Computed values

| crystal | space group | functional | volume [Å³/atom] | experimental value |
|---|---|---|---|---|
| BaRh2B2 | I4/mmm | r2SCAN | 17 | volume 17.24 Å³/atom (diffraction) |
| Rb2NpF6 | P-31m | r2SCAN+U | 22 | - |
| CaLa3Mg2 | P4/mmm | r2SCAN | 34 | - |
| GaAl14Ge | Amm2 | r2SCAN | 16 | - |
| Sc6Ru7Ga16 | Fm-3m | r2SCAN | 16 | - |
| RbCaIBr2 | P4mm | r2SCAN+rVV10 | 39 | - |
| Mo4MnSiB2 | I4/mcm | r2SCAN | 12 | - |
| C16H16O4S | P-1 | r2SCAN+rVV10 | 9 | - |
| Li4Tb3ErS8 | R-3m | r2SCAN | 20 | - |
| Ca2Zn5Ga3 | Ibam | r2SCAN | 19 | - |
| Sr2Rh3PdGa4 | P-4m2 | r2SCAN | 19 | - |
| Cs4KCr3Cl12 | I4/mmm | r2SCAN+U+rVV10 | 28 | - |
| Ba6PN2F3 | C2/m | r2SCAN+rVV10 | 24 | - |
| Li4MnCr3(PO4)4 | Pm | r2SCAN+U | 11 | - |
| Rb3Zn2MnF9 | P-3m1 | r2SCAN+U | 14 | - |
| Gd3AsS2 | P-3m1 | r2SCAN | 23 | - |
| MnF4 | P2_1/c | r2SCAN+U+rVV10 | 12 | - |
| Au5In2Ge | P1 | r2SCAN | 20 | - |
| Ti2RhPd5 | Pbam | r2SCAN | 15 | - |
| VCr2Mn | Immm | r2SCAN | 13 | - |
| LaFeSi2 | Pnma | r2SCAN | 19 | - |
| Sr2ZnBiSb | P2_1/m | r2SCAN+rVV10 | 33 | - |
| YPd4CuIn2 | R-3m | r2SCAN | 17 | - |
| TlCrSeO6 | P312 | r2SCAN | 11 | - |